Computed values

Ta₅Zr₂C₇ in C2/m, under uniaxial strain of -0.8% in the [001] direction / MACE-MPA-0 (machine-learned potential) / V/N: 12 Å³ per atom
Hf2Ti3N5 in C2/m, -1.6% biaxial strain in the (001) plane / PBEsol / V/N: 10 Å³ per atom
Zn₂CdO₃ in P6₃mc / PBEsol / V/N: 13 Å³ per atom
V₂Mg₄O₉ in P3̄c1 / PBE+U / V/N: 10 Å³ per atom
CuZnS2 in P-4m2 / PBE+D3(BJ) / V/N: 18 Å³ per atom
WN in F-43m / PBE / V/N: 13 Å³ per atom; vs observed: WN (P-6m2): volume 10.23 Å³/atom (diffraction)
alpha-MoB₂ in P6/mmm / SCAN / V/N: 9 Å³ per atom; vs observed: volume 8.36 Å³/atom (diffraction)
cubic CsPbBr3 in Pm-3m, -3% uniaxial strain along [110] / PBEsol / V/N: 40 Å³ per atom; vs observed: unstrained CsPbBr3 (Pm-3m): volume 40.45 Å³/atom (diffraction)
BaSrZrNbO6 in F-43m, +0.8% biaxial strain in the (110) plane / PBEsol / V/N: 14 Å³ per atom
Na2CdSnS4 in I-42m / MACE-MPA-0 (machine-learned potential) / V/N: 23 Å³ per atom
SnGe₂O₃ in P4/mmm / r²SCAN / V/N: 14 Å³ per atom
chalcopyrite GaCuTe₂ in I4̄2d, biaxially strained by +0.8% in the (001) plane / PET-OMAD-S (machine-learned potential) / V/N: 27 Å³ per atom
Ir₃PdGeSi in Pmma, at 6 GPa / PET-OMAD-S (machine-learned potential) / V/N: 14 Å³ per atom
BiAlSr₂O₆ in Fm3̄m, at 6 GPa / PET-MAD-S 1.6 (machine-learned potential) / V/N: 12 Å³ per atom
ordered CdSe₀.₅Te₀.₅ in C2 / r²SCAN / V/N: 32 Å³ per atom
ordered Ga₀.₂₅Al₀.₇₅N in Pm, Pm ordering, 42% unlike pairs / r²SCAN / V/N: 11 Å³ per atom
ordered Sn₀.₅Si₀.₅O₂ in P2, biaxially strained by +0.8% in the (010) plane / PBEsol / V/N: 14 Å³ per atom
MnP-type CrP in Pnma, -4.5% biaxial strain in the (100) plane / r²SCAN / V/N: 11 Å³ per atom; vs observed: unstrained CrP (Pnma): volume 12.47 Å³/atom (diffraction)
NbHf₃O₈ in P4̄m2, biaxially strained by -0.8% in the (110) plane / PET-MAD-S 1.6 (machine-learned potential) / V/N: 11 Å³ per atom
NaCl-type AgI / PBE+rVV10L / V/N: 28 Å³ per atom; vs observed: AgI (P6mm): volume 34.45 Å³/atom (diffraction)
Pb₄SSe₂Te in Pmmm / r²SCAN / V/N: 30 Å³ per atom
TaNbC2 in P-6m2 / PBE / V/N: 13 Å³ per atom
rock-salt VH in Fm3̄m / PBEsol / V/N: 7 Å³ per atom
Cd₂MgBaO₄ in P4/mmm / PBEsol / V/N: 15 Å³ per atom
GaYN2 in Pmc21 / SevenNet-l3i5 (machine-learned potential) / V/N: 15 Å³ per atom
Ba4BiAs in Cmcm / PBE / V/N: 42 Å³ per atom
Mg₂AsBr in R3̄m / LDA / V/N: 22 Å³ per atom
BaMnAsCl in Cm / vdW-DF-C09 / V/N: 28 Å³ per atom
Hf3ZrO8 in Amm2, -1% uniaxial strain along [001] / PBE / V/N: 11 Å³ per atom
2H-SiC in P6₃mc / PET-MAD-S 1.6 (machine-learned potential) / V/N: 10 Å³ per atom; vs observed: volume 10.34 Å³/atom (diffraction)
ordered AlAs₀.₅Sb₀.₅ in P3m1 / r²SCAN / V/N: 26 Å³ per atom
ZrRu₂N₃ in I4/mmm / revTPSS / V/N: 11 Å³ per atom